Computed values

Compound  Symmetry  System  Theory  Volume [Å³ per atom]  measured
wurtzite indium antimonide  -  uniaxial strain ∥ [0001]: +2.4%  PBEsol  35  unstrained InSb (F-43m): volume = 34.12 Å³/atom (diffraction)
orthorhombic ordered Hf₀.₅Ti₀.₅Pd₂  No. 65  -  PET-OMat-S (machine-learned potential)  16  -